AuAl (P213) was studied in OFR2, where its volume equals 16 Å³/atom. Within rVV10, ordered InTe0.25Se0.5S0.25 (Pm) is found to have a volume of 32 Å³/atom. ScWO4 (Cmmm) was studied in TM, where its volume equals 12 Å³/atom. Within PET-OMat-S (machine-learned potential), LaYSb2B2N2 (P4mm) is found to have a volume of 19 Å³/atom. Within mBEEF, LiSnBi (R-3m) is found to have a volume of 27 Å³/atom. Within DFT (LDA), Fe3GaN (Pm-3m) is found to have a volume of 10 Å³/atom. Within DFT-r2SCAN, CsMg4P2As (P4/mmm) is found to have a volume of 26 Å³/atom. In4GaN2Sb3 (R3m) was studied in r²SCAN+D3(BJ)-ATM, where its volume equals 25 Å³/atom. ThSe2Cl2 (C2/m) ((001) plane strained biaxially by -3%) was studied in rVV10, where its volume equals 29 Å³/atom. Within HSEsol, YAu4Sn (P6/mmm) is found to have a volume of 20 Å³/atom. In the lab, TiO2 (P42/mnm) shows a volume of 10.39 Å³/atom (diffraction). Within DFT-HSE06, titania (C2/m) is found to have a volume of 12 Å³/atom. Ni4AgAl5 (P4/mmm) was studied in PET-OMat-S (machine-learned potential), where its volume equals 13 Å³/atom. Within r²SCAN+D3(BJ), RbLiHgTe (F-43m) is found to have a volume of 31 Å³/atom. Within DFT-PBEsol, La3CAs (Pm-3m) is found to have a volume of 26 Å³/atom. Within Stillinger-Weber (force field), ordered Hg0.5Zn0.5Se (P-4m2) is found to have a volume of 25 Å³/atom. La4Cu2AuGe (Pmm2) was studied in DFT-HSE06, where its volume equals 27 Å³/atom.